Computed values

* NaTlBi2 intermetallic (#123): DFT-r2SCAN volume per atom 30.1 Å³/atom
* manganese fluoride (MnF3) (#13): r2SCAN+U+rVV10 volume per atom 10.8 Å³/atom [experiment: MnF3 (C2/c): volume = 12.55 Å³/atom (diffraction)]